C20H12N2O8 (P-1): calculated and measured properties

### Volume
| source | value | notes |
|---|---|---|
| r²SCAN+rVV10 | 9.76 Å³/atom | calculated |
| experiment | 10.38 Å³/atom | 296 K, diffraction |